Calculations on OsFeSr2O6 [P4/mmm] (P4/mmm ordering, 67% unlike pairs) with PET-OMat-S (machine-learned potential) yield an energy per atom referenced to the Fm-3m atomic arrangement of 36.99 meV per atom. Calculations on an atomically thin sheet of InSe (in-plane εxx = εyy = +1.5%) with MS2 yield an ionization potential (IP) of 6.09 eV. With PBE, we obtain for VTaC2 [R-3m] a DOS near EF (about ±0.2 eV) of 0.419 states/eV per atom and an average band velocity magnitude at EF of 4.799 10⁵ m/s. With PBE, we obtain for a sheet of VHfS2Se2 (+1% biaxial strain in its plane) (remark: doubtful) a workfunction of 5.65 eV. Calculations on Zn2NaKF6 [Fm-3m] with PW91 yield a CBM effective mass of 0.46 m_0. Calculations on orthorhombic MgSiN2 (-1% axial strain in the [100] direction) with PBE yield an a-axis length of 5.256 Å, a lattice parameter b of 6.524 Å, a lattice parameter c of 5.030 Å, a calculated density of 3.096 g/cm3, an avg. NN distance rNN of 1.833 Å and a smallest first-neighbour distance of nitrogen of 1.745 Å. Measurements on MgSiN2 (Pna21) find a = 5.272, b = 6.473, c = 4.986 Å (300 K, time-of-flight neutron powder diffraction, on the paper's own axes). Measurements on unstrained MgSiN2 (Pna21) find a density of 3140 kg/m³ (ceramic, 300 K). Calculations on ordered In0.5Al0.5N [R3m] (+0.8% axial strain in the [0001] direction) with PET-OMAD-S (machine-learned potential) yield a volume per atom of 13.0 Å3/atom. With optB88-vdW, we obtain for Ru2LaNaO6 [I-42m] a magnetic moment of 0.34 μB/atom. Calculations on InGaPSb [Pmm2] with PBEsol yield a Hill-averaged shear modulus GH of 30.06 GPa and a Hill Young's modulus EH of 76.80 GPa. Calculations on Fe9Mn2V6B5 [Cm] with PBE yield a formation energy per atom of -0.25 eV per atom. Calculations on Zn2MgO3 [Cmc21] (-1.6% axial strain in the [010] direction) with PBE yield an E(ε) − E(0) of 1.306 meV per atom and a uniaxial stress σ (positive in tension) of -1.911 GPa. With PBE, we obtain for NbHfPb2O6 [P4/mmm] (at 9 gigapascals) an a-axis length of 4.052 Å, a lattice parameter c of 8.120 Å, a calculated density of 9.737 g/cm3, an avg. NN distance rNN of 2.184 Å and a smallest separation between any lead atom and another atom of 2.857 Å. Calculations on AlZnW2 [P4/mmm] with PBEsol yield a DOS near EF (about ±0.2 eV) of 0.654 states/eV per atom and an average band velocity magnitude at EF of 5.407 10⁵ m/s. With SevenNet-0+D3(BJ) (machine-learned potential), we obtain for Hg3PO4Br [P213] a speed of sound (longitudinal, polycrystalline) of 2.274 km s⁻¹, a polycrystalline transverse sound velocity of 0.820 km s⁻¹ and a Debye characteristic temperature from elastic data of 108.1 K. With rSCAN, we obtain for Al4GeO8 [C2/m] (remark: doubtful: it includes the strain energy of another functional's geometry) a formation energy per atom of -3.04 eV per atom. With PBEsol+D3(BJ), we obtain for α-HgS a harmonic average of the effective mass of holes over crystal directions of 0.759 m_0.